DFT results

monoclinic GeSiO₄ (P2₁), uniaxial ε_[100] = +3%, ε⊥ = 0 | DFT-PBEsol | calculated smallest valence-to-conduction band gap at the same k-point: 4.116 eV
cubic InNi₂Mn (Fm3̄m) | DFT (LDA) | electronic DOS in a window of about ±0.2 eV centered on the Fermi energy: 0.638 states/eV per atom | avg. Fermi velocity vF: 4.886 10⁵ m/s | spin polarisation in the vicinity of the Fermi level: -32.84 % | largest on-site spin moment: 3.663 Bohr magnetons; vs experiment: ordered moment 3.7 μB (for Mn, 15 K, XMCD)
monoclinic TiHfZn₂O₆ (C2/m) | MACE-MPA-0 (machine-learned potential) | bulk modulus K: 136 GPa
double perovskite Cs2AgInBr6 (Fm-3m), at 3 GPa | DFT-PBEsol | volume per atom: 29.9 A^3/atom
monoclinic Ga₇InP₅As₃ (Cm) | SCAN | calculated energy gap: 1.04 eV
calcite-type ZnCO₃, -0.8% (0001) biaxial strain | DFT-r2SCAN | lattice strain perpendicular to the (0001) planes: 0.820 %
orthorhombic GaCuO₂ (Pna2₁) | PBE+D3(BJ) | volume per atom: 11.9 A^3/atom; vs experiment: volume 11.90 Å³/atom (293 K, diffraction)
C, sheet, -1% uniaxial strain in its plane, at right angles to a shortest lattice vector | GFN1-xTB (tight binding) (remark: doubtful: the k-mesh, or the interpolation on it, may be too coarse; without LO-TO splitting) | ω_max(Γ): 1547 cm-1
InSe, sheet, +4% uniaxial strain along a shortest lattice vector | DFT-PBEsol | harmonic average of the effective mass of holes over crystal directions: 0.689 m_e | E_strained − E_unstrained: 6.796 meV atom⁻¹ | uniaxial stress (tension positive): 1.072 N/m
CaSnO3 (R3m) | GW (G0W0 from PBE) | calculated smallest valence-to-conduction band gap at the same k-point: 4.604 eV
InBAlAs3 (Cm) | PBE+D3(BJ) (remark: doubtful) | electron effective mass: 0.32 m_e
BiSbSe₃, atomically thin sheet, isotropic in-plane strain of -2% | DFT-HSE06 | calculated smallest valence-to-conduction band gap at the same k-point: 1.528 eV
monoclinic Al₂CuAg (P2/m), +2.4% (001) biaxial strain | EAM (force field) (remark: doubtful: it relaxed to a cell whose proportions differ from the given one's by over 8%; without LO-TO splitting) | ω_max(Γ): 309 cm-1
monoclinic MnLi₂O₃ | DFT (LDA) (remark: doubtful) | electron effective mass: 3.35 m_e
monoclinic SnGe₃Te₄ (Cm) | DFT-PBEsol | calculated energy gap: 0.27 eV
GaAlN2 (P3m1), -0.5% biaxial strain in the (0001) plane | DFT-PBEsol | lattice parameter a: 3.130 Å | c-axis length: 5.109 Å | ρ: 4.777 g cm⁻³ | ⟨dNN⟩: 1.905 Å | smallest first-neighbour distance of aluminum: 1.897 Å | longest Al–X distance (X = first-shell neighbor): 1.899 Å
tetragonal NiCo₂RuSi₈ (P4/mmm) | DFT-r2SCAN | volume per atom: 13.2 A^3/atom
orthorhombic AgBF₄ (Cmcm) | DFT-r2SCAN | calculated energy gap: 3.67 eV
MnZn (Pm-3m) | DFT-PBE | net spin moment: 1.45 Bohr magnetons per atom
cubic Ti₂SrBaO₆ (Fm3̄m), -1.5% uniaxial deformation along [111] | DFT-HSE06 | calculated energy gap: 3.26 eV; vs experiment: Ba0.5Sr0.5TiO3 (alloy, Pm-3m): optical gap 3.05 eV (film, spin-coated at 5500 rpm on Si, annealed at 850 C, Tauc plot from reflectance)
InGaSb2 (Pm) | DFT (LDA) | energy relative to the Cm ordering with 58% unlike pairs: 5.157 meV atom⁻¹
tetragonal SnSrO₂ (P4mm), cell parameters taken from BaSnO₂ | DFT-r2SCAN | calculated smallest valence-to-conduction band gap at the same k-point: 1.819 eV
Hf3Ni20B6 (Fm-3m) | DFT-PBE | calculated E_CBM − E_VBM over the mesh k-points only (may exceed the true Eg, taken as 0 if below 0.1 eV): 0.00 eV
B3 ZnO | SCAN | calculated energy gap: 1.06 eV; vs experiment: band gap 3.27 eV (zinc blende)